{"compound": "pyrite-type tin(IV) oxide", "system": "8 GPa", "expt.": "SnO2 (P42/mnm) at ambient pressure: volume = 11.91 Å³/atom (diffraction)", "method": "rigid-ion Morse (force field)", "mean atomic volume [Å^3/atom]": 10.8}
{"compound": "Li2Si2O5", "space_group": "Ccc2", "system": "+3% biaxial strain in the (001) plane", "expt.": "unstrained Li2Si2O5 (Ccc2): volume = 11.23 Å³/atom (293 K, diffraction)", "method": "PET-MAD-S 1.6 (machine-learned potential)", "mean atomic volume [Å^3/atom]": 11.7}
{"compound": "tetragonal BST 50/50", "space_group": "I4mm", "method": "MACE-MPA-0 (machine-learned potential)", "mean atomic volume [Å^3/atom]": 12.9}
{"compound": "rhombohedral ZrSi2Nb2N5", "space_group": "R3m", "method": "GGA-PBE", "mean atomic volume [Å^3/atom]": 10.1}
{"compound": "B2 W0.5Mo0.5", "method": "DFT-LDA", "mean atomic volume [Å^3/atom]": 15.2}
{"compound": "orthorhombic TiWO5", "space_group": "Amm2", "system": "-1.2% (010) biaxial strain", "method": "GGA-PBE", "mean atomic volume [Å^3/atom]": 13.1}
{"compound": "tetragonal BiCoS3", "space_group": "P4mm", "system": "uniaxial strain ε = +2% along [001]", "method": "DFT-LDA", "mean atomic volume [Å^3/atom]": 18.9}
{"compound": "tetragonal TiMoCoAl5", "space_group": "P4/mmm", "method": "EAM (force field)", "mean atomic volume [Å^3/atom]": 16.1}
{"compound": "monoclinic YInB2N4", "space_group": "Cm", "system": "10 GPa", "method": "MACE-MPA-0 (machine-learned potential)", "mean atomic volume [Å^3/atom]": 10.3}
{"compound": "hexagonal ordered Sc0.5Al0.5N", "space_group": "P-6m2", "method": "DFT-LDA", "mean atomic volume [Å^3/atom]": 11.3}
{"compound": "YF3", "space_group": "Fm-3m", "expt.": "YF3 (Pnma): volume = 11.95 Å³/atom (diffraction)", "method": "GGA-PBEsol", "mean atomic volume [Å^3/atom]": 10.4}
{"compound": "InGa3O6", "space_group": "R3", "system": "-1.5% biaxial strain in the (0001) plane", "method": "CHGNet 0.3.0 (machine-learned potential)", "mean atomic volume [Å^3/atom]": 10.6}